We ran r2SCAN on cubic Al$_{2}$RhCo in #225 and found that its V/N is 12.4 Å³/atom. When monoclinic ScSF in #12 is calculated with r2SCAN+D4, the V/N is 17.6 Å³/atom. We ran r2SCAN+D4 on GaSeI in P3m1 and found that its V/N is 30.3 Å³/atom. When orthorhombic InZn$_{2}$NaTe$_{4}$ in #31 is calculated with r2SCAN, the V/N is 33.1 Å³/atom. We ran r2SCAN on hexagonal HfN in #194 and found that its V/N is 11.6 Å³/atom. Experiment gives HfN (Fm-3m) a volume of 11.53 Å³/atom (diffraction). We ran r2SCAN on α-PbCsI$_{3}$ and found that its V/N is 50.9 Å³/atom. Experiment gives PbCsI3 (Pnma) a volume of 44.39 Å³/atom (293 K, diffraction). We ran r2SCAN on hexagonal BaSi$_{2}$ in #191 and found that its V/N is 25.2 Å³/atom. Measurements on it find a volume of 26.87 Å³/atom (diffraction). We ran r2SCAN on tetragonal Mg$_{4}$BaGe$_{3}$ in #123 and found that its V/N is 23.4 Å³/atom. When trigonal AuBaLi$_{2}$ in #164 is calculated with r2SCAN, the V/N is 27.9 Å³/atom. We ran r2SCAN on YAuO3 in Pnma and found that its V/N is 13.4 Å³/atom. We ran r2SCAN on ZrMoC2 in P63/mmc and found that its V/N is 11.4 Å³/atom. When monoclinic Nb$_{2}$BiYO$_{8}$ in #5 is calculated with r2SCAN+rVV10, the V/N is 12.6 Å³/atom. We ran PBEsol on RbCd4SnAs2 in R-3m and found that its V/N is 27.5 Å³/atom. We ran r2SCAN+rVV10 on monoclinic Cu$_{3}$TlSe$_{2}$ in #12 and found that its V/N is 19.2 Å³/atom. When orthorhombic LuRb$_{3}$Ge$_{3}$O$_{9}$ in #19 is calculated with r2SCAN, the V/N is 18.2 Å³/atom. When LiAs3O4Cl2 in Pc is calculated with r2SCAN+rVV10, the V/N is 16.0 Å³/atom. We ran optB86b-vdW on monoclinic LiO$_{2}$ in #12 and found that its V/N is 11.1 Å³/atom. As measured, LiO2 (Fm-3m) has a volume of 8.59 Å³/atom (diffraction). We ran r2SCAN on rock salt BaO and found that its V/N is 21.3 Å³/atom. When beta-Y2Si2O7 in C2/m is calculated with r2SCAN, the V/N is 13.0 Å³/atom. In the lab, it shows a volume of 12.92 Å³/atom (280 K, diffraction). When orthorhombic RbBr$_{2}$Cl in #26 is calculated with r2SCAN+rVV10, the V/N is 34.0 Å³/atom. When trigonal Zr$_{2}$NH$_{2}$ in #164 is calculated with r2SCAN+rVV10, the V/N is 10.2 Å³/atom. We ran optB86b-vdW on NaNbBr3Cl5 in P1 and found that its V/N is 28.1 Å³/atom. We ran r2SCAN+D3 on Be6CH4Cl12 in I-43m and found that its V/N is 19.7 Å³/atom. We ran r2SCAN+rVV10 on monoclinic Ac$_{3}$La$_{3}$B$_{2}$N$_{7}$ in #8 and found that its V/N is 16.7 Å³/atom.